Calculated properties

AlSb by a learned potential, at 300 K with vibrations, on a structure that the potential relaxed and DFT didn't -> V(300 K) from an ML potential including phonons 28.94 Å³ per atom [measured: volume = 28.86 Å³/atom (diffraction)]
Ti3Sn in Pm-3m by a learned potential, at 300 K with vibrations, on a structure that the potential relaxed and DFT didn't -> V(300 K) from an ML potential including phonons 18.08 Å³ per atom
Fe13Ge2 in C2/m by a learned potential, at 300 K with vibrations, on a structure that the potential relaxed and DFT didn't -> V(300 K) from an ML potential including phonons 11.87 Å³ per atom